Task: estimate the WC result for a (11-20)-oriented YAlO3 surface (No. 167) (film 8.0 angstroms in thickness).
Answer: VBM depth below vacuum 6.34 eV

Task: estimate the DFT-PBEsol result for Pd_Cu in RuCu2Al6 (No. 164) (1 out of 8).
Answer: unit-cell parameter a 4.037 Å, c 10.29 Å, mean dopant–neighbour distance over the 8 closest atoms 2.551 Å and change in average atomic volume 0.570 %

Task: estimate the DFT (LDA) result for Y2Ni2BiSb (No. 160) (remark: doubtful: it includes the strain energy of another functional's geometry).
Answer: E_f -0.83 eV/atom

Task: estimate the DFT-PBE result for ordered AgAl0.75In0.25Te2 (No. 5).
Answer: harmonic mean of the directional hole effective masses 0.203 m₀ and mixing enthalpy with respect to I-42d AgInTe2 and I-42d AgAlTe2 2.644 meV/atom

Q: What does r2SCAN+D4 give for a (10-10)-oriented hexagonal CdTe surface (film 8.1 angstroms in thickness)?
A: The electron affinity χ is 3.72 eV.
Measurements on CdTe (cubic, F-43m) find an electron affinity of 4.28 eV.

Q: What does DFT (LDA) give for C substituting for P in MoP (P3m1) (1 in 18)?
A: The unit-cell parameter a is 3.174 Å, the c is 3.141 Å, the mean dopant–neighbour distance over the 6 closest atoms is 2.317 Å and the change in average atomic volume is -1.515 %.

Q: What does rev-vdW-DF2 give for Sb_S in ordered MoS0.5Te1.5 (No. 156) (1 out of 4)?
A: The ΔE_sub is 1.70 eV.

Task: estimate the DFT (r2SCAN) result for V_Hf[0] in HfNbCN (No. 160) (28-atom host supercell).
Answer: average outward movement of the atoms coordinating the defect site 0.079 Å and largest host-atom relaxation distance 0.178 Å

Q: What does DFT-PBEsol give for Ag substituting for Zn in ZnCl2 (I-42d) (1 in 10)?
A: The unit-cell parameter a is 5.988 Å, the c is 8.944 Å, the mean dopant–neighbour distance over the 4 closest atoms is 2.411 Å and the change in average atomic volume is 6.048 %.

Q: What does DFT-PBEsol give for the (110) surface of Cu (Fm-3m) (8.9 Å film)?
A: The γ_surf is 1.86 J m⁻².
Experiment gives Cu (Fm-3m) a mean surface energy of 1.67 J/m² (solid-vapour, used for boundary data at 1065 C).

Task: estimate the DFT (LDA) result for a (101)-oriented ThCr2Si2-type SrCo2P2 surface (No. 139) (film 10.6 angstroms in thickness).
Answer: average DOS within approximately ±0.2 eV of the Fermi level 0.670 states/eV per atom

Task: estimate the PET-OMat-S (machine-learned potential) result for Al2NP (P3m1).
Answer: G_VRH 58.80 GPa, VRH-averaged elastic modulus E 150.4 GPa, C11 182.3 GPa, C12 61.67 GPa, C13 76.59 GPa and C33 239.6 GPa

Task: estimate the SevenNet-0 (machine-learned potential) result for ordered Sn0.5Ge0.5AlO3 (No. 146).
Answer: V/N 10.5 Å³/atom

Q: What does GFN1-xTB (tight binding) give for B_C in BC8 C (1 out of 32)?
A: The calculated largest spacing between adjacent energy levels near the Fermi level is 2.481 eV and the calculated HOMO-LUMO energy gap ΔE_HL is 0.000 eV.
In the lab, undoped C (phase not stated) shows a band gap of 5.4 eV.

Q: What does MACE-MPA-0+D3(BJ) (machine-learned potential) give for a (010)-oriented In2Al2N3P surface (No. 8) (film 8.8 angstroms in thickness)?
A: The γ_surf is 1.32 J m⁻².

Q: What does DFT-PBEsol give for NbMo2 (No. 69)?
A: The lowest q = 0 optical phonon frequency ν_opt (minus sign if imaginary) is 150.0 cm^-1.

Task: estimate the HSE03 result for ordered Ge0.5Si0.5O2 (No. 13).
Answer: calculated electronic band gap 4.47 eV

Task: estimate the DFT (r2SCAN) result for a neutral Cu interstitial in chalcopyrite CuGaS2 (I-42d) (32-atom cell).
Answer: largest host-atom relaxation distance 0.203 Å

Q: What does r2SCAN+D3(BJ) give for a sheet of WMoO4 (Cm) (2 layers)?
A: The electron affinity χ is 5.50 eV.

Task: estimate the MACE-MPA-0 (machine-learned potential) result for Cd_Hg[0] in ordered Cd0.5Hg0.5Te (No. 160) (28-atom host supercell, chemical potentials taken from the elemental phases).
Answer: E_form -0.60 eV

Q: What does DFT-PBE give for P_Ga[0] in ordered In0.5Ga0.25Al0.25P (No. 160) (32-atom host supercell)?
A: The average outward movement of the atoms coordinating the defect site is -0.022 Å and the largest host-atom relaxation distance is 0.167 Å.

Q: What does SevenNet-l3i5 (machine-learned potential) give for V_Nb[0] in layered LiNbO2 (32-atom host supercell, chemical potentials taken from the elemental phases)?
A: The E_form is 3.49 eV.

Q: What does PET-MAD-S 1.6 (machine-learned potential) give for a (11-20)-oriented ordered Hf0.75Zr0.25N surface (No. 166) (film 6.4 angstroms in thickness)?
A: The γ_surf is 2.83 J m⁻².

Q: What does DFT-PBEsol give for In_Ga[0] (next to 1 As and 3 P) in ordered In0.5Ga0.5P0.75As0.25 (No. 160) (32-atom host supercell, chemical potentials taken from the elemental phases)?
A: The E_form is 0.23 eV.

Task: estimate the optB88-vdW result for a two-dimensional structure of Sn2PtS4Se2 (No. 12) (1L).
Answer: electron affinity χ 5.00 eV

Q: What does hybrid DFT (HSE06) give for PbAs2O6 (No. 162)?
A: The calculated electronic band gap is 3.49 eV.

Q: What does PET-OMAD-S (machine-learned potential) give for a (100)-oriented ordered CdS0.6Se0.4 surface (No. 119) (film 6.3 angstroms in thickness)?
A: The γ_surf is 0.41 J m⁻².

Q: What does DFT-PBE give for V_Ta[0] in TaNbO5 (No. 6) (28-atom host supercell, chemical potentials taken from the elemental phases)?
A: The E_form is 16.78 eV.

Task: estimate the DFT-PBEsol result for V3BiSb (No. 166).
Answer: average DOS within approximately ±0.4 eV of the Fermi level 0.935 states/eV per atom

Q: What does DFT-PBE give for the (010) surface of NbW (Cmme) (9.2 Å film)?
A: The average nearest-neighbor distance ⟨d_NN⟩ is 2.742 Å, the height difference between the highest and lowest nuclei in the film is 6.882 Å and the minimum distance between any two atoms is 2.701 Å.

Q: What does DFT (LDA) give for CoNi2Sn2S2 (No. 12) (remark: doubtful: it includes the strain energy of another functional's geometry)?
A: The E_f is -0.50 eV/atom.

Task: estimate the DFT (r2SCAN) result for ordered Cd0.5Zn0.5Se0.5S0.5 (No. 160).
Answer: calculated electronic band gap 1.15 eV
When Cd0.5Zn0.5Se0.5S0.5 (wurtzite, P63mc) is measured, the band gap is 2.45 eV (film, 300 K, optical transmission).